{"formula": "Cu2CeGe2", "sg": "I4/mmm, No. 139", "case": "(100) facet, slab thickness = 4.2 Å", "measured": "bulk Cu2CeGe2 (I4/mmm): band gap = 0 eV (a metal, no gap)", "xc": "GGA-PBE", "calculated band gap [eV]": 0.00}